We ran DFT (r2SCAN) on Hg1 In1 (space group P-6m2) and found that its volume is 26.1 Å³ per atom. As measured, Hg1 In1 (R-3m) has a volume of 24.34 Å³/atom (diffraction).

We ran DFT (r2SCAN) on H2 Na2 Pd1 (space group I4/mmm) and found that its phonon-limited resistivity at 300 K is 36.1 μΩ cm.

When Ti2Se2S (space group P21/m) is calculated with DFT (r2SCAN), the magnetic moment is 0.00 μB per atom.

When Ca1 Zn2 (space group Imma) is calculated with DFT (r2SCAN), the phonon-limited resistivity at 300 K along the best direction is 18.07 μΩ cm, the ratio of the highest to the lowest resistivity by direction is 1.42, the phonon-limited resistivity at 77 K by Ziman's formula in r2SCAN is 3.88 μΩ cm, the rise of the phonon-limited resistivity with temperature at 300 K in r2SCAN is 0.352 % per K, the Drude lifetime of the electrons at 300 K in r2SCAN is 10.6 fs and the plasma energy in r2SCAN is 4.67 eV.